DFT results

r²SCAN gives LiZn3 (P63/mmc) a density of states within about 0.2 eV of the Fermi energy of 0.231 states/eV per atom.
r²SCAN predicts that RuNiSi4 (P4/mmm) has a density of states within about 0.2 eV of the Fermi energy of 0.345 states/eV per atom.
LDA predicts that Fe3Ni3Se8 (C2/m) has a computed E_gap of 0.00 eV.
LDA predicts that ordered Mg0.625Zn0.375Se0.75Te0.25 (P1) (P1 chemical order, 58% hetero-pairs) has a mean atomic volume of 25.5 Å^3/atom.
r²SCAN gives spinel CuV2S4 a density of states within about 0.4 eV of the Fermi energy of 0.583 states/eV per atom, a spin polarisation of the electronic states near the Fermi level of 91.86 % and a largest local magnetic moment (spin contribution) of 1.560 Bohr magnetons.
PET-OMAD-S (machine-learned potential) gives TaHf5CN5 (P3m1) an elastic stiffness c44 of 197.8 GPa, a νH of 0.259, a longitudinal sound speed in the polycrystalline material of 5.726 km/s, a speed of sound (shear waves, polycrystal) of 3.266 km/s and a Debye temperature from elastic constants of 480.8 K.
PW91 gives CuInO2 (Pna21) (remark: doubtful: it includes the strain energy of another functional's geometry) an energy relative to the P4mm phase of -222.1 meV per atom.
SevenNet-l3i5 (machine-learned potential) predicts that Cu3ZnF8 (Cmmm) has an enthalpy of formation of -1.74 eV atom⁻¹.
SevenNet-0 (machine-learned potential) gives La2CuS4 (I4/mmm) a lowest ω_opt(Γ) (< 0 if imaginary) of -78.81 cm^-1.
HSE06 gives CuAlCr4S8 (F-43m) a net spin moment of 0.86 μB per atom.
PBE+D3 gives Bi2TeI (R-3m) (biaxially strained by -3.6% in the (0001) plane) a strain energy per atom of 16.37 meV per atom and a mean in-plane stress (negative in compression) of -1.970 GPa.
rSCAN gives Cd3S2Se (P3m1) an enthalpy of formation of -0.77 eV atom⁻¹.
PBE gives FeCo2Pt (Cm) (uniaxial strain ε = -0.75% along [001]) a mean atomic volume of 12.5 Å^3/atom.
PET-OMat-S (machine-learned potential) predicts that TiMo (R-3m) has a mean atomic volume of 16.3 Å^3/atom.
HSE06 gives Sc2MnAlO6 (P4/mmm) (at 8 GPa) a net spin moment of 0.33 μB per atom.
PBEsol gives TiSi (Cmmm) a longest Si–neighbour distance in the first coordination sphere of 2.795 Å.
PBE+U gives AgFe6VO12 (P-1) a largest local magnetic moment (spin contribution) of 4.280 Bohr magnetons.
PBEsol gives YNbO4 (P21/c) (biaxially strained by -1.2% in the (001) plane) a mean atomic volume of 12.8 Å^3/atom. Experimentally, unstrained YNbO4 (C2/c) has a volume of 12.36 Å³/atom (diffraction).
HSE06@PBE predicts that HfZr3O8 (I-42m) has a computed min. direct gap of 6.252 eV.
PBEsol gives Pd2Co7Sn3 (P3m1) a computed E_gap of 0.00 eV.
PBE predicts that InSn (Cmme) (at 1 GPa) has a computed E_gap of 0.00 eV. In the lab, InSn (phase not stated) at ambient pressure shows a band gap of 0 eV (a metal, no gap).
GFN1-xTB (tight binding) gives AlB3N2P2 (Imm2) (remark: doubtful: it relaxed to a cell whose proportions differ from the given one's by over 8%) a lowest ω_opt(Γ) (< 0 if imaginary) of -78.07 cm^-1.
PBEsol gives fluorite-type SrCl2 (Fm-3m) (biaxially strained by -1% in the (001) plane) (remark: doubtful) an electron effective mass m* of 0.38 m0.
HSE06@PBE predicts that Ga2AlPAs2 (I-4m2) has a computed E_gap of 2.10 eV.